First-principles data

Formula	Space group	experiment	Theory	Remark	Result
zircon-type YAsO4	I41/amd, no. 141	a = 7.044, c = 6.248 Å (zircon)	vdW-DF3-opt2	-	lattice constant a 7.068 Å; lattice constant c 6.318 Å
NbBr5	P-1	-	r2SCAN+rVV10	-	lattice constant a 6.485 Å; lattice constant b 7.067 Å; lattice constant c 9.614 Å; cell angle α 108.93 degrees; cell angle β 90.89 degrees; cell angle γ 116.15 degrees
epsilon-TeI4	-	a = 16.12, c = 11.2 Å (tetragonal, X-ray diffraction)	LAK	-	lattice constant a 17.364 Å; lattice constant c 12.166 Å
NbMn2 Laves phase	-	a = 4.86, c = 7.96 Å (MgZn2 type (C14))	LDA	-	lattice constant a 4.714 Å; lattice constant c 7.735 Å
wurtzite BeO	P63mc, no. 186	a = 2.698 Å	vdW-DF-cx	-	lattice constant a 2.706 Å; lattice constant c 4.395 Å
hexagonal Ca5(PO4)3F	P63/m, no. 176	a = 9.368, c = 6.884 Å (fluorapatite, 298 K, X-ray diffraction)	RPBE	-	lattice constant a 9.679 Å; lattice constant c 6.979 Å
scacchite (MnCl2)	R-3m, no. 166	a = 3.711 Å (hexagonal)	r2SCAN	-	lattice constant a 3.685 Å; lattice constant c 18.222 Å
monazite-type LaVO4	-	b = 7.276, c = 6.717 Å (monoclinic monazite, 300 K, P21/n setting, powder XRD, on the paper's own axes)	HSE06	-	lattice constant a 6.711 Å; lattice constant b 7.284 Å; lattice constant c 8.393 Å; cell angle β 125.55 degrees
TaCl4	C2/m	a = 11.898, b = 6.775, c = 8.145 Å (diffraction cell quoted from ICSD 402406, on the paper's own axes)	r2SCAN+rVV10	-	lattice constant a 11.755 Å; lattice constant b 6.752 Å; lattice constant c 8.177 Å; cell angle β 131.78 degrees
orthorhombic FeOCl	Pmmn, no. 59	a = 3.79 Å (on the paper's own axes)	PBE	-	lattice constant a 3.376 Å; lattice constant b 3.698 Å; lattice constant c 8.831 Å
monoclinic B2S3	P21/c	-	revPBE	it relaxed far from the starting structure	lattice constant a 8.094 Å; lattice constant b 11.007 Å; lattice constant c 19.165 Å; cell angle β 78.76 degrees
NdScO3	Pnma	a = 5.777, b = 8.005, c = 5.577 Å (diffraction, on the paper's own axes)	revTPSS	-	lattice constant a 5.798 Å; lattice constant b 8.023 Å; lattice constant c 5.581 Å
Mn3Sn	P63/mmc	a = 5.674, c = 4.537 Å (Ni3Sn (D0_19) type, Sn-saturated at 475-635 C, X-ray diffraction)	HSE06+D3	D3 may have made this false	lattice constant a 5.854 Å; lattice constant c 4.704 Å
X2 phase Y2SiO5	-	a = 14.406, b = 6.728, c = 10.421 Å (diffraction, on the paper's own axes)	PBE	-	lattice constant a 14.510 Å; lattice constant b 6.814 Å; lattice constant c 10.520 Å; cell angle β 122.09 degrees
calcite-type FeBO3	R-3c, no. 167	a = 4.628, c = 14.488 Å (calcite type, 298 K, X-ray powder diffraction)	PBE+U	-	lattice constant a 4.678 Å; lattice constant c 14.742 Å
orthorhombic ErBiW2O9	Pnma, no. 62	a = 32.112, b = 5.64, c = 3.958 Å (293 K, diffraction, on the paper's own axes)	RPBE	-	lattice constant a 32.643 Å; lattice constant b 5.743 Å; lattice constant c 4.030 Å
rock-salt LaN	Fm-3m, no. 225	a = 5.295 Å (NaCl type)	r2SCAN	-	lattice constant a 5.305 Å
columbite CaNb2O6	-	a = 14.986, b = 5.748, c = 5.225 Å (powder, X-ray diffraction, on the paper's own axes)	PBEsol	-	lattice constant a 14.952 Å; lattice constant b 5.763 Å; lattice constant c 5.192 Å
Cs	Fm-3m	-	revPBE	-	lattice constant a 8.035 Å
antifluorite Rb2S	Fm-3m, no. 225	a = 7.64 Å (CaF2 type (C1))	revPBE+D3	-	lattice constant a 7.759 Å
rock-salt YbSe	Fm-3m, no. 225	a = 5.93 Å	rev-vdW-DF2	-	lattice constant a 5.796 Å
cubic CsSnCl3	Pm-3m	a = 5.504 Å (diffraction)	PBE	-	lattice constant a 5.631 Å
antifluorite Be2C	-	a = 4.339 Å (cubic)	SCAN	-	lattice constant a 4.315 Å
cubic spinel Ge3N4	-	a = 8.213 Å (powder, X-ray diffraction)	PBE	-	lattice constant a 8.316 Å
α-Bi2O3	-	a = 5.849, b = 8.166, c = 7.51 Å (monoclinic alpha, P21/c setting, on the paper's own axes)	r2SCANh	-	lattice constant a 5.843 Å; lattice constant b 8.248 Å; lattice constant c 7.518 Å; cell angle β 113.07 degrees
Ba2GdNbO6	I4/m	a = 5.994, c = 8.511 Å (tetragonal)	LDA	-	lattice constant a 5.883 Å; lattice constant c 8.455 Å
Er	P63/mmc	a = 3.559, c = 5.592 Å (hcp, 293 K)	optB86b-vdW	-	lattice constant a 3.534 Å; lattice constant c 5.481 Å
Ba2GdInSe5	Cmc21	a = 4.269, b = 18.79, c = 13.269 Å (153 K, diffraction, on the paper's own axes)	BLYP	-	lattice constant a 4.400 Å; lattice constant b 19.732 Å; lattice constant c 13.801 Å
stannite Cu2ZnGeSe4	I-42m, no. 121	a = 5.611, c = 11.051 Å (295 K, X-ray powder diffraction)	vdW-DF-cx	-	lattice constant a 5.580 Å; lattice constant c 11.171 Å
uvarovite (Ca3Cr2Si3O12)	-	a = 11.97 Å (uvarovite)	rVV10	-	lattice constant a 12.109 Å
tetragonal V5Ge3	I4/mcm, no. 140	a = 9.55, c = 4.83 Å (W5Si3 type)	r2SCAN	-	lattice constant a 9.609 Å; lattice constant c 4.838 Å
rhombohedral NaInSe2	R-3m, no. 166	a = 3.972, c = 20.89 Å (CsCl2I type)	PBEsol	-	lattice constant a 3.971 Å; lattice constant c 20.916 Å